At the r²SCAN level, CaCu4In (space group F-43m) shows a root-mean-square Fermi velocity of 5.77 10⁵ m/s, a plasma frequency along a of 5.12 eV, a plasma frequency along b of 5.12 eV and a plasma frequency along c of 5.12 eV. At the r2SCAN+rVV10 level, CaIn2Sb2 (space group P63/mmc) shows a formation energy of -0.57 eV per atom. At the HSEsol level, Rb2Sb4S7 (space group P21/c) shows a calculated least direct gap of 1.86 eV, a calculated band gap with spin-orbit coupling of 1.77 eV, a density of 4.03 g/cm³ and an energy above competing phases of 1 meV/atom. At the r²SCAN level, Rb2GeS3 (space group C2/m) shows a formation energy of -1.12 eV per atom. According to r2SCAN+U, Ni4CoO8 (space group C2/m) has a density of 5.40 g/cm³, an energy above competing phases of 75 meV/atom and a states at Fermi level of 0.12 per eV per atom. At the r²SCAN level, Gd3SbO7 (space group Cmcm) shows a free path beyond which half of the heat is carried at 300 K by the Boltzmann equation in r2SCAN of 4.2 nm and a share of the heat-carrying phonons' scattering that is by four-phonon collisions at 300 K by the Boltzmann equation in r2SCAN of 28.0 %. At the PBEsol level, Sc4RuAl3 (space group Im-3m) shows a logarithmic mean energy of the phonons that couple of 16.6 meV, a London penetration depth without defects of 101 nm, a coherence length without defects of 12 nm, a spread of the superconducting gap over the Fermi surface of 55 % and a product of λ and the phonons' mean square energy of 416 meV². At the r²SCAN level, Au4In3Pb3 (space group P3m1) shows a density of 11.57 g/cm³, an energy above competing phases of 8 meV/atom, a cohesive energy of 3.12 eV/atom and a states at Fermi level of 0.35 per eV per atom. According to HSE06, calcium orthostannate (Ca2SnO4) (space group Cmce) has a calculated least direct gap of 4.82 eV, a density of 4.61 g/cm³ and an energy above competing phases of 74 meV/atom. Measurements on Ca2SnO4 (Pbam) find a band gap of 5.05 eV. According to HSE06, Gd3In5O12 (space group Ia-3d) has a calculated band gap of 3.40 eV. According to r2SCAN+rVV10, Pd3Bi2S2 (space group C2/m) has a calculated band gap of 0.00 eV. According to r²SCAN, Sr4SeS3 (space group C2/m) has a volume of 28.4 Å³ per atom. According to Boltzmann equation in r2SCAN, Cu2Ga2TeSe3 (space group C2) has a share of the lattice thermal conductivity that is tunnelling between modes at 300 K by the Boltzmann equation in r2SCAN of 1.49 %, a ratio of the best direction's lattice thermal conductivity to the worst's at 300 K by the Boltzmann equation in r2SCAN of 1.18, a lattice thermal conductivity in its worst direction at 300 K by the Boltzmann equation in r2SCAN of 6.51 W/(m K), a mean width of the phonons, as a share of their frequency, at 300 K by the Boltzmann equation in r2SCAN of 1.69 % and a mean lattice thermal conductivity in r2SCAN at 300 K of 7.07 W/(m K). According to HSE06+D3, BiSb3Te6 (space group R3m) has a calculated band gap of 0.27 eV. In the lab, BiSb3Te6 (alloy, R-3m) shows a band gap of 0.17 eV (FTIR absorption edge). According to r²SCAN, Ca2Ni7P4 (space group Pmn21) has a shear modulus of 72 GPa and a Young's modulus of 185 GPa. According to r²SCAN, Ti4NbC3N2 (space group R-3m) has a net magnetic moment of 0.00 μB per atom. At the r²SCAN level, Y3GaO6 (space group Cmc21) shows a lattice thermal conductivity along a at 300 K by the Boltzmann equation in r2SCAN of 5.59 W/(m K), a lattice thermal conductivity along b at 300 K by the Boltzmann equation in r2SCAN of 4.37 W/(m K), a lattice thermal conductivity along c at 300 K by the Boltzmann equation in r2SCAN of 7.23 W/(m K), a free path beyond which half of the heat is carried at 300 K by the Boltzmann equation in r2SCAN of 50.9 nm, a mean lattice thermal conductivity with one isotope of each element at 300 K by the Boltzmann equation in r2SCAN of 5.74 W/(m K) and a share of the heat-carrying phonons' scattering that is by four-phonon collisions at 300 K by the Boltzmann equation in r2SCAN of 5.0 %. At the r²SCAN level, YTiP (space group I4/mmm) shows a density of 4.88 g/cm³, an energy above competing phases of 51 meV/atom, a cohesive energy of 5.27 eV/atom and a states at Fermi level of 0.70 per eV per atom. At the PBEsol level, Ho5S7 (space group C2/m) (wavelength: 633, thickness: 10) shows a contrast of the reflectance between polarisations at 633 nm of 6 points, a mean absorption of a small sphere in water from 400 to 700 nm of 2.9 μm² per μm³, a mean absorption of a small sphere in water from 700 to 1350 nm of 8.3 μm² per μm³ and a mean ε2 of the transitions between bands from 800 to 2500 nm of 3.5. At the r²SCAN level, beta-ditantalum hydride (space group C222) shows a formation energy of -0.19 eV per atom. In the lab, Ta2H (phase not stated) shows a formation enthalpy of -32.6 kJ/mol (single crystal, 298 K). At the r²SCAN level, the (104) Sc3TaRu4 surface (space group I4/mmm) shows a work function of 3.65 eV. According to r²SCAN, Ca2ScSbO6 (space group P21/c) has a net magnetic moment of 0.00 μB per atom. According to r2SCAN+rVV10, HfZrS2 (space group R-3m) has a shear modulus of 58 GPa and a Young's modulus of 155 GPa. At the r2SCAN+rVV10 level, NbNi2Te3 (space group P21/m) shows a calculated band gap of 0.00 eV.